DFT results

Compound & Symmetry & System & Functional & Remark & Result & lab value \\
\hline
HfTiGe (001) surface & I4/mmm, #139 & 22.1 Å thick film & r2SCAN+SOC & - & electronic density of states near the Fermi level (within about 0.2 eV) 0.870 states/eV per atom & - \\
Ag₂AuIn (112̄0) surface & P3m1, #156 & 9.0 Å thick film & WC & doubtful & electronic density of states near the Fermi level (within about 0.2 eV) 0.321 states/eV per atom & - \\
FeCu₂Al₄ (101) surface & I4/mmm, #139 & 11.5 Å thick film & DFT-HSE06 & doubtful: it includes the strain energy of another functional's geometry & surface formation energy 1.65 J m-2 & - \\
Ti₅Co₃Al₂ (101) surface & P4/mmm, #123 & 11.3 Å thick film & DFT-PBEsol & - & calculated energy gap 0.00 eV & - \\
α-Y2Si2O7 & P-1 & neutral O vacancy (site 4 of 14), 44-atom cell, from the pure elements & DFT-r2SCAN & - & ΔE_f 6.22 eV & - \\
alpha-vanadium pentoxide & - & - & PET-OMAD-S (machine-learned potential) & - & cell volume per atom 12.8 Å³/atom & volume 12.80 Å³/atom (292 K, diffraction) \\
Cs₂MoOBr₅ & I4mm, #107 & F_O defect, site fraction 1/4 & DFT-PBEsol & - & calculated E_LUMO − E_HOMO 0.000 eV & - \\
scheelite hafnium germanate & - & Ru_Hf defect, site fraction 1/4 & DFT-r2SCAN & - & total spin moment per cell 2 μB & - \\
K₂Ni₃Se₄ (010) surface & Fddd, #70 & 10.4 Å thick film & DFT-r2SCAN & - & vacuum work function 4.10 eV & - \\
D019 WIr₃ & P6₃/mmc, #194 & Au_Ir defect, site fraction 1/18 & DFT-HSE06 & - & electronic density of states near the Fermi level (within about 0.4 eV) 0.451 states/eV per atom & - \\
IrRhZnAl & F-43m & Pt substituting for Rh, 1 in 8 & optPBE-vdW & - & electronic density of states near the Fermi level (within about 0.4 eV) 0.284 states/eV per atom & - \\
Ni₄GeSi & P4mm, #99 & - & HSE03 & - & electronic density of states near the Fermi level (within about 0.4 eV) 0.204 states/eV per atom & - \\
Ba4FeBi3O12 & Im-3m & neutral O vacancy (next to 2 Bi), 40-atom cell & DFT-PBEsol & - & electronic density of states near the Fermi level (within about 0.4 eV) 0.120 states/eV per atom; largest on-site spin moment 3.194 μB & - \\
ScNbP (010) surface & Pnma, #62 & 7.1 Å thick film & DFT-r2SCAN & - & mean NN distance 2.582 Å; slab thickness between the outermost nuclei 5.287 Å; shortest interatomic distance d_min 2.500 Å & - \\
HfTi₄Mo₃Si₈ & Pmm2, #25 & Ga_Si defect (site 2 of 4), site fraction 1/16 & DFT-r2SCAN & - & electronic density of states near the Fermi level (within about 0.4 eV) 0.533 states/eV per atom & - \\
Ti₂CuH₂ (100) surface & I4/mmm, #139 & 6.2 Å thick film & DFT-PBEsol & - & surface formation energy 1.97 J m-2 & - \\
K₃Sb₂ & C2/c, #15 & - & PET-OMAD-S (machine-learned potential) & - & bulk modulus B 15 GPa & - \\
WMoSeTe₃ & Pmm2, #25 & Te_W× defect (next to 6 Te), 24-atom cell, chemical potentials of the pure elements & rVV10 & doubtful & ΔE_f 2.38 eV & - \\
Ti₂PSe₂ & R3̄m, #166 & - & PBEsol+DMFT & - & maximum long-time d-shell magnetic moment in the paramagnetic phase 0.079 μB; maximum short-time (τ = 0) d-shell moment 1.549 μB; quasiparticle mass enhancement 1.124 & - \\
Sc₅IrNi₄ (101) surface & P4/mmm, #123 & 9.2 Å thick film & DFT-r2SCAN & - & mean NN distance 2.624 Å; slab thickness between the outermost nuclei 8.692 Å; shortest interatomic distance d_min 2.526 Å & - \\
TiSn₃SAsSe₆ & Cm, #8 & dopants on nearby sites & BEEF-vdW & - & electronic density of states near the Fermi level (within about 0.4 eV) 0.304 states/eV per atom & - \\
SrO2 & Immm & (100) surface, 10.5 Å film & PBEsol+D3(BJ) & - & E_vac − E_VBM 3.12 eV & - \\
HfV₆Ge₆ & P6/mmm, #191 & - & r2SCAN+SOC & - & calculated energy gap 0.00 eV & - \\
SnGe₁₃ & Imm2, #44 & V_Ge× defect (site 3 of 7), 28 atoms per supercell & DFT-PBEsol & doubtful: a label or description may not fit the structure that was computed & electronic density of states near the Fermi level (within about 0.4 eV) 0.229 states/eV per atom & - \\
NiCuTe & F4̄3m, #216 & - & DFT-PBEsol & - & E_f -0.09 eV/atom & - \\
BeZn8Te9 & Cm & middle pair & HISS & doubtful: it includes the strain energy of another functional's geometry & E(pair) − E(isolated defects) -0.052 eV & - \\
C1b MnRhSb (110) surface & - & 4.2 Å thick film & vdW-DF2 & - & vacuum work function 4.63 eV & - \\
Ag₂HgGeSTe₃ & Cm, #8 & Br_S defect, site fraction 1/4 & DFT-r2SCAN & - & a 9.010 Å; b-axis lattice constant 8.998 Å; lattice constant c 7.502 Å; doped-site bond distance d_avg, averaged over the 3 nearest neighbours 2.769 Å; volumetric strain based on volume per atom 2.979 % & - \\
B2 RhGa & - & - & DFT-r2SCAN & - & a 3.005 Å; ρ 10.56 g/cm³; mean NN distance 2.603 Å; shortest interatomic distance d_min 2.603 Å & a = 3.01 Å (CsCl type) \\
CsRbK₂Ca₄Sb₄ & I4mm, #107 & - & DFT (LDA) & doubtful: it includes the strain energy of another functional's geometry & E_f -0.84 eV/atom & - \\
SnGe₂Si₇ & P1, #1 & V_Ge× defect (site 2 of 2), 30-atom cell, chemical potentials of the pure elements & SevenNet-0 (machine-learned potential) & - & ΔE_f 1.85 eV & - \\
Ta₃Mo (010) surface & Immm, #71 & 9.2 Å thick film & DFT-r2SCAN & - & mean NN distance 2.727 Å; slab thickness between the outermost nuclei 6.867 Å; shortest interatomic distance d_min 2.707 Å & - \\